Calculated properties

* In6PAs5 (C222): DFT (PBEsol) volume per atom 28 Å³ per atom
* InAl4PAs4 (R3m, no. 160): PET-OMAD-S (machine-learned potential) volume per atom 23 Å³ per atom
* Cd2HgZnS4 (Pmm2): WC volume per atom 24 Å³ per atom
* ZrMoNiSi3 (Amm2, no. 38), in the ZrHfNiSi3 lattice: r2SCAN meta-GGA (remark: without LO-TO splitting) ω_max(Γ) 374 cm⁻¹
* ordered Ba0.75Sr0.25O (Pm-3m, no. 221): AM05 (remark: doubtful: it includes the strain energy of another functional's geometry) alloy formation enthalpy from the Fm-3m parent compounds BaO and SrO 29.31 meV per atom
* Cu2SnSiO6 (Pmm2, no. 25), [100], [010] shear strain component = +2.25%: HSE06 hybrid DFT (remark: not the ground state) total magnetic moment per atom 0.2 μB per atom
* BaSnO3 (R-3c): HSE06 hybrid DFT calculated lowest direct bandgap 2.631 eV; vs measured: BaSnO3 (cubic perovskite, Pm-3m): smallest direct gap = 3.1 eV (single crystal, optical transmission)
* TiReSSe3 (P3m1, no. 156): r2SCAN+D3(BJ) total magnetic moment per atom 0.1 μB per atom
* AgCuAl2Te4 (I-4, no. 82): r2SCAN meta-GGA softest optical mode frequency at q = 0 (negative if unstable) 44.63 cm⁻¹, mean high-frequency relative permittivity 8.159, mean long-wavelength refractive index 2.856
* AgCd2AlSe4 (I-42m, no. 121): DFT (PBEsol) electron band mass 0.09 m_0
* MoN (P6_3/mmc, no. 194), under uniaxial strain of -0.5% in the [0001] direction: r2SCAN meta-GGA mean transverse normal strain 0.138 %
* KTaF6 (P4_2/mcm, no. 132), in the AgTaF6 lattice: r2SCAN meta-GGA calculated lowest direct bandgap 7.136 eV
* CdGaSbS (R3m): DFT (PBEsol) G_H 25.03 GPa, E_VRH 65.23 GPa, stiffness matrix element C11 94.96 GPa, stiffness matrix element C12 37.05 GPa, stiffness matrix element C13 31.97 GPa, stiffness matrix element C33 104.6 GPa
* ZnPb2HgS4 (P-42m, no. 111), in the ZnCd2HgS4 lattice: HSE06 hybrid DFT softest optical mode frequency at q = 0 (negative if unstable) -81.04 cm⁻¹
* Al2Se5 (C2/m, no. 12), under uniaxial strain of -1% in the [010] direction: HSE06+D3(BJ) (remark: doubtful: the k-points may have missed a band edge, or a crossing of bands) calculated band gap 2.1 eV
* SrAuSi (Pmma, no. 51): HSE06 hybrid DFT (remark: doubtful) N(E) within ~0.2 eV of E_F 0.234 states/eV per atom
* ordered Ba0.2Sr0.8O (C2/m, no. 12): HSE06 hybrid DFT calculated band gap 4.4 eV
* Zr2BTe (R-3m, no. 166): HSE06 hybrid DFT heat of formation -0.9 eV per atom
* GeSc2Te4 (R3m, no. 160): HSE03 calculated band gap 0.0 eV
* Ga2AlB2Sb5 (R3m): DFT (PBEsol) G_H 37.06 GPa, E_VRH 93.15 GPa, stiffness matrix element C11 111.3 GPa, stiffness matrix element C12 37.96 GPa, stiffness matrix element C13 33.10 GPa, stiffness matrix element C33 146.7 GPa
* BaCuO4 (P-1, no. 2): DFT (PBEsol) heat of formation -1.2 eV per atom
* PdCuGa4 (P4/mmm, no. 123): HSE06 hybrid DFT (remark: doubtful: it includes the strain energy of another functional's geometry) heat of formation -0.3 eV per atom
* WPd4 (I4/m, no. 87): SevenNet-0 (machine-learned potential) volume per atom 15 Å³ per atom
* AcSCl (F-43m, no. 216): BEEF-vdW calculated band gap 3.8 eV